Formula; Space group; System; Functional; Remark; Volume [Å³ per atom]; experiment
trigonal Ba2SrAs2; P-3m1, no. 164; +1.5% biaxial strain in the (0001) plane; LDA; -; 34.6; -
AlN; Fm-3m; -; PET-OMat-S+D3(BJ) (machine-learned potential); -; 8.2; AlN (P63mc): volume 10.43 Å³/atom (diffraction)
rhombohedral SrCu4As2; R-3m, no. 166; -; LDA; -; 16.0; volume 17.08 Å³/atom (diffraction)
hexagonal LaZnAs; P63/mmc, no. 194; -; r2SCAN; -; 22.5; -
trigonal Mg2SeBr2; P-3m1, no. 164; -; r2SCAN+D3(BJ); -; 23.8; -
cubic ZrIr7; Fm-3m, no. 225; -; r2SCAN+SOC; -; 14.8; -
rhombohedral Ga7P3As3Sb; R3m, no. 160; +2.4% uniaxial strain along [0001]; MACE-MPA-0 (machine-learned potential); -; 23.5; -
orthorhombic NaTlSeTe; I212121, no. 24; -; SevenNet-0 (machine-learned potential); doubtful: it relaxed to a cell whose proportions differ from the given one's by over 8%; 37.9; -
cubic Ba2MgSbO6; Fm-3m, no. 225; -; vdW-DF2; -; 14.8; -
Li2CdSiSe3Te; Cm; -; r2SCAN-L; -; 25.3; -
orthorhombic aluminium; Cmcm, no. 63; -; rev-vdW-DF2; -; 17.8; Al (Fm-3m): volume 16.41 Å³/atom (diffraction)
orthorhombic RbNa2F3; Immm, no. 71; -; PBEsol; -; 16.1; -
rhombohedral BeZnS2; R3m, no. 160; +0.8% biaxial strain in the (0001) plane; PBEsol; -; 16.8; -
AlP; P42/mnm; -3% uniaxial strain along [001]; PBEsol; -; 21.2; -
tetragonal TaAuAl; I4mm, no. 107; -; WC; -; 16.4; -
tetragonal Sr2Se3; I41md, no. 109; at 4 GPa; mBEEF; -; 26.7; -